Calculated properties

With DFT-HSE06, we obtain for Sn2AuSb (R-3m, No. 166) ((0001) in-plane biaxial strain of +3%) a softest optical mode frequency at q = 0 (negative if unstable) of 59.98 1/cm.

Calculations on Hg4Zn2Se5Te (P3m1, No. 156) with Stillinger-Weber (force field) yield a volume per atom of 27.0 Å³ per atom.

With TPSS, we obtain for Au2K2RbCsSb2 (Pm, No. 6) (remark: doubtful: it includes the strain energy of another functional's geometry) an enthalpy of mixing ΔH_mix from the Ama2 end members RbKAuSb and CsKAuSb of 0.911 meV per atom.

Calculations on Y2TeSe (P4mm) with DFT-r2SCAN yield an ab-plane electron-phonon resistivity at 300 K of 55.01 micro-ohm cm, a phonon contribution to the c-axis resistivity at 300 K of 181.0 micro-ohm cm, a λ_ep of 0.993 and an electron MFP at 300 K of 2.982 nm.

With DFT-HSE06, we obtain for Rb2SCl4IBr (I4mm) a theoretical smallest direct gap of 2.597 eV.

Calculations on CuZrGe (P63/mmc, No. 194) with HISS yield an elastic stiffness c33 of 179.0 GPa, an elastic stiffness c44 of 103.3 GPa, a ν_VRH of 0.251, a polycrystalline longitudinal sound velocity of 5.808 km/s, a transverse wave speed c_T in a polycrystalline solid of 3.350 km/s and a Debye temperature from elastic constants of 438.1 K.

Calculations on In2Se5 (I4/m, No. 87) with DD-r²SCANH yield a theoretical energy band gap of 2.10 eV.

With PET-OMAD-S (machine-learned potential), we obtain for LuCaS2 (P4/mmm, No. 123) a volume per atom of 20.3 Å³ per atom.

Calculations on PbCd4Se5 (Imm2) with DFT-PBEsol yield an E_form of -0.49 eV atom⁻¹.

With DFT-r2SCAN, we obtain for PtRhWV (Pmmm, No. 47) a longest center-to-vertex distance in the Pt coordination polyhedron of 2.746 Å.

Calculations on GaMnGe (P4/nmm, No. 129) (shear strain of +2.25% between the [110] and [001] directions) with DFT-HSE06 (remark: without LO-TO splitting) yield a highest optical phonon frequency at Γ of 240 1/cm.

Calculations on Cs2TiI6 (Fm-3m) with DFT-PBEsol yield a volume per atom of 40.5 Å³ per atom.

Calculations on Hg2GeSiBi4 (I-4, No. 82) with DFT-PBEsol yield a volume per atom of 33.9 Å³ per atom.

With DFT (LDA), we obtain for In5N2As2Sb (R3m) a theoretical energy band gap of 0.00 eV.

With DFT (LDA), we obtain for Ti6O (P-31m, No. 162) (+2% uniaxial deformation along [11-20]) a near-Fermi-level density of states (DOS, window half-width ≈ 0.2 eV) of 0.775 states/eV per atom, an E_strained − E_unstrained of 2.850 meV per atom and a uniaxial stress (+ tensile, − compressive) of 2.776 GPa.

With DFT-HSE06, we obtain for Zr3STe5 (P3m1, No. 156) (remark: doubtful: it includes the strain energy of another functional's geometry) an E_form of -1.16 eV atom⁻¹.

With TASK, we obtain for TaRhBa2O6 (Fm-3m, No. 225) a theoretical energy band gap of 1.49 eV.

With TASK, we obtain for ScHOSe (P21/m, No. 11) an average electron effective mass of 1.26 m_0.

With DFT-HSE06, we obtain for zinc-blende indium monophosphide (F-43m, No. 216) (remark: without LO-TO splitting) a highest optical phonon frequency at Γ of 300 1/cm. In experiments on InP (F-43m), the highest zone-centre phonon is 308.2 cm⁻¹ (zincblende, 4.2 K, quoted from earlier work).

Calculations on chalcopyrite cadmium tin diarsenide (uniaxial strain ∥ [110]: +3%, transverse dimensions constant) with DFT-r2SCAN yield an E_strained − E_unstrained of 7.209 meV per atom and a uniaxial stress (+ tensile, − compressive) of 2.645 GPa.

With DFT-r2SCAN, we obtain for AlGaTlP3 (P3m1, No. 156) a hole effective mass m_h* harmonically averaged over directions of 0.203 m_0.

Calculations on Ni4Mn (I4/m, No. 87) with MACE-MPA-0 (machine-learned potential) yield an elastic stiffness c44 of 117.9 GPa, a ν_VRH of 0.293, a polycrystalline longitudinal sound velocity of 5.758 km/s, a transverse wave speed c_T in a polycrystalline solid of 3.117 km/s and a Debye temperature from elastic constants of 461.0 K.

Calculations on Ti3WN4 (Cmm2, No. 35) with DFT-r2SCAN yield an E_form of -1.41 eV atom⁻¹.

With LAK, we obtain for V3CuN (Pm-3m) an E_form of -0.46 eV atom⁻¹.

With DFT-r2SCAN, we obtain for Ta4CN (C2/m, No. 12) an E_form of -0.84 eV atom⁻¹.

With PET-MAD-S 1.6 (machine-learned potential), we obtain for Zr2N2Te (P63/mmc, No. 194) ((0001) in-plane biaxial strain of +1%) (remark: without LO-TO splitting) a highest optical phonon frequency at Γ of 618 1/cm.

Calculations on CuMnNi2 (C2/c, No. 15) with AM05 (remark: not the ground state; doubtful: it includes the strain energy of another functional's geometry) yield an enthalpy of mixing ΔH_mix from the Pmmn end members NiCu and NiMn of 69.12 meV per atom.

Calculations on ordered Sn0.1Ge0.3Si0.6 (R3m, No. 160) ((0001) in-plane biaxial strain of -1.2%) with MACE-MPA-0 (machine-learned potential) yield a softest optical mode frequency at q = 0 (negative if unstable) of 48.22 1/cm.

With DFT-r2SCAN, we obtain for PtCaP (P-6m2, No. 187) a near-Fermi-level density of states (DOS, window half-width ≈ 0.2 eV) of 0.392 states/eV per atom, an avg. Fermi velocity v_F of 6.994 10⁵ m/s, a free-carrier plasma energy averaged over all directions of 5.478 eV, an ab-plane unscreened plasma frequency of 6.501 eV, an intraband plasma frequency ω_p (E ∥ c) of 2.346 eV and a direction-averaged resistivity scaling figure of merit (ρ_0λ) of 13.49 10⁻¹⁶ Ω m².

Calculations on Sr2HgO3 (R-3m) with PET-OMat-S+D3(BJ) (machine-learned potential) yield a volume per atom of 19.1 Å³ per atom.

Calculations on Cd2SrF6 (P-31m, No. 162) with DFT-HSE06 yield a highest zone-center phonon frequency of the computed cell of 402.3 1/cm.

With rVV10, we obtain for SiCl4 (I-42m) (on the lattice of SiBr4) (remark: without LO-TO splitting) a highest optical phonon frequency at Γ of 554 1/cm.